{"compound": "Sr10MnRu4O20", "space_group": "I4/mmm", "method": "PBEsol+DMFT at 600 K, paramagnetic", "largest single-axis instantaneous local moment from dynamical mean-field theory [Bohr magnetons]": 3.18, "largest PM-state long-lived site magnetic moment along one axis calculated with DMFT [Bohr magnetons]": 2.98, "PM-phase electronic gap within DMFT [eV]": 0.0}
{"compound": "MgV₈O₂₀", "space_group": "No. 6", "method": "PBEsol+DMFT at 600 K, paramagnetic", "largest single-axis instantaneous local moment from dynamical mean-field theory [Bohr magnetons]": 1.68, "largest PM-state long-lived site magnetic moment along one axis calculated with DMFT [Bohr magnetons]": 1.01}
{"compound": "NaMoO₂", "space_group": "No. 166", "method": "PBEsol+DMFT at 600 K, paramagnetic", "largest single-axis instantaneous local moment from dynamical mean-field theory [Bohr magnetons]": 2.82, "largest PM-state long-lived site magnetic moment along one axis calculated with DMFT [Bohr magnetons]": 2.63, "PM-phase electronic gap within DMFT [eV]": 0.95}
{"compound": "K2NiF4-type Ba₂RuO₄", "method": "r2SCAN+DMFT at 600 K, paramagnetic", "largest single-axis instantaneous local moment from dynamical mean-field theory [Bohr magnetons]": 1.80, "largest PM-state long-lived site magnetic moment along one axis calculated with DMFT [Bohr magnetons]": 1.10, "PM-phase electronic gap within DMFT [eV]": 0.0}
{"compound": "Ba₃Mn₂O₈ (barium hypomanganate)", "space_group": "No. 166", "method": "PBEsol+DMFT at 600 K, paramagnetic", "largest single-axis instantaneous local moment from dynamical mean-field theory [Bohr magnetons]": 2.31, "largest PM-state long-lived site magnetic moment along one axis calculated with DMFT [Bohr magnetons]": 1.83}
{"compound": "CaCu3Ni4O12", "space_group": "Im-3", "method": "r2SCAN+DMFT at 600 K, paramagnetic", "largest single-axis instantaneous local moment from dynamical mean-field theory [Bohr magnetons]": 1.26, "largest PM-state long-lived site magnetic moment along one axis calculated with DMFT [Bohr magnetons]": 0.35, "band gap of the paramagnetic state from DMFT [eV]": 0.0}
{"compound": "MgVO₂", "space_group": "No. 166", "method": "r2SCAN+DMFT at 600 K, paramagnetic", "largest single-axis instantaneous local moment from dynamical mean-field theory [Bohr magnetons]": 2.96, "largest PM-state long-lived site magnetic moment along one axis calculated with DMFT [Bohr magnetons]": 2.89, "PM-phase electronic gap within DMFT [eV]": 3.4}
{"compound": "Fe2B2O5", "space_group": "P-1", "method": "PBEsol+DMFT at 600 K, paramagnetic", "largest single-axis instantaneous local moment from dynamical mean-field theory [Bohr magnetons]": 3.89, "largest PM-state long-lived site magnetic moment along one axis calculated with DMFT [Bohr magnetons]": 3.88, "PM-phase electronic gap within DMFT [eV]": 3.8, "expt.": "band gap 3.6 eV (absorption edge from diffuse reflectance)"}